Simulation summary

Sn3Si2 (Imma), neutral Si vacancy (site 1 of 2), 30-atom cell
functional: GGA-PBEsol
remark: doubtful: a label or description may not fit the structure that was computed
density of states within about 0.4 eV of the Fermi level: 0.261 states/eV per atom

Ga₂Ag₂Mg₂Ba (R3̄m, rhombohedral), substitutional Al on the Ga site, 1 out of 8
functional: r²SCAN
density of states within about 0.4 eV of the Fermi level: 0.510 states/eV per atom

molybdenum monoboride (C2/c, monoclinic), substitutional Pt on the Mo site, 1 out of 14
functional: r²SCAN
density of states within about 0.4 eV of the Fermi level: 0.416 states/eV per atom

Sn₂Al₃RhLa₃ (P31m, trigonal)
functional: r2SCAN+SOC
density of states within about 0.4 eV of the Fermi level: 0.432 states/eV per atom

Ni₁₁NaPt₄ (Ama2, orthorhombic), two solute atoms far from each other
functional: r2SCAN+rVV10
density of states within about 0.4 eV of the Fermi level: 1.027 states/eV per atom
spin polarisation near the Fermi level: -69.60 %
net spin moment of the cell: 20.82 μB
largest spin moment on one atom: 0.984 μB
interaction energy of the pair (negative for attraction): 0.034 eV

WNb₃SeTe₇ (Cm, monoclinic), neutral Te vacancy (site 3 of 7), cell size N_atoms = 36
functional: HSE06
density of states within about 0.4 eV of the Fermi level: 0.609 states/eV per atom

Heusler AlCo₂Nb
functional: GGA-PBEsol
density of states within about 0.4 eV of the Fermi level: 0.533 states/eV per atom
spin polarisation near the Fermi level: 11.03 %
largest spin moment on one atom: 0.992 μB
measured: ordered moment 0.67 μB (for Co)

GaTi₇N₂ (Fm3̄m, cubic)
functional: HSE06
remark: doubtful: the average over energy may be far from the value at the Fermi level itself, and can even change the other way
density of states within about 0.4 eV of the Fermi level: 0.683 states/eV per atom

AlFe₄Si₃ (P4/mmm, tetragonal), neutral Si vacancy (site 2 of 3), cell size N_atoms = 32
functional: r2SCAN+rVV10
density of states within about 0.4 eV of the Fermi level: 0.764 states/eV per atom

MoW₃Ta₄ (Pmmm, orthorhombic)
functional: r2SCAN+SOC
density of states within about 0.4 eV of the Fermi level: 0.771 states/eV per atom

V₂Ti₂Ta₃C₇ (R3̄m, rhombohedral), substitutional Ge on the C site (next to 3 Ta and 3 Ti), Ge doping level: 4.76%
functional: OFR2
density of states within about 0.4 eV of the Fermi level: 0.368 states/eV per atom

Al₂AuPt (P2₁/c, monoclinic)
functional: r2SCAN+SOC
density of states within about 0.4 eV of the Fermi level: 0.212 states/eV per atom